- Ba<sub>2</sub>SrIn<sub>3</sub>Sn<sub>3</sub>H<sub>3</sub> (R3, #146): PET-OMat-S (machine-learned potential) average volume per atom 26.5 A^3/atom
- Ta<sub>2</sub>Nb<sub>2</sub>Mo<sub>3</sub>Pt (Pmmm, #47): SCAN+rVV10 average volume per atom 16.3 A^3/atom
- ScZrNi<sub>4</sub>Al<sub>2</sub> (P-6m2, #187): r²SCAN average volume per atom 14.4 A^3/atom
- Ti<sub>4</sub>PAsBiSb (P2/m, #10), -1.5% (001) biaxial strain: MACE-MPA-0 (machine-learned potential) average volume per atom 18.7 A^3/atom
- AgSb<sub>3</sub> (P4/mmm, #123): r²SCAN average volume per atom 25.3 A^3/atom
- WSe<sub>3</sub> (tungsten triselenide) (Im-3, #204): PET-OMAD-S (machine-learned potential) average volume per atom 21.9 A^3/atom
- B3 magnesium selenide: GGA-PBEsol average volume per atom 26.2 A^3/atom
- LaLi<sub>2</sub>InO<sub>4</sub> (P-3m1, #164): rev-vdW-DF2 average volume per atom 15.9 A^3/atom
- ZnSiO<sub>3</sub> (zinc metasilicate) (R3c, #161): rigid-ion Morse (force field) average volume per atom 8.9 A^3/atom [experiment: ZnSiO3 (C2/c): volume = 11.05 Å³/atom (diffraction)]
- Li<sub>2</sub>CaMgBr<sub>4</sub>Cl<sub>2</sub> (P1, #1): DFT-LDA average volume per atom 22.8 A^3/atom
- In<sub>2</sub>Al<sub>2</sub>NAs<sub>3</sub> (Cm, #8): HSE average volume per atom 21.6 A^3/atom
- body-centered cubic molybdenum: PET-OMAD-S (machine-learned potential) average volume per atom 15.3 A^3/atom [experiment: volume = 15.57 Å³/atom (diffraction)]
- Sn<sub>3</sub>As<sub>2</sub>SeS<sub>5</sub> (P1, #1), -1% (010) biaxial strain: GGA-PBEsol average volume per atom 24.8 A^3/atom
- In2GaAl2N5 (R3m): SevenNet-0 (machine-learned potential) average volume per atom 13.0 A^3/atom
- PtPdCo<sub>4</sub> (F-43m, #216): PET-OMat-S (machine-learned potential) average volume per atom 12.6 A^3/atom
- ordered Mg<sub>0.5</sub>Cd<sub>0.5</sub>S (P3m1, #156): r²SCAN average volume per atom 24.0 A^3/atom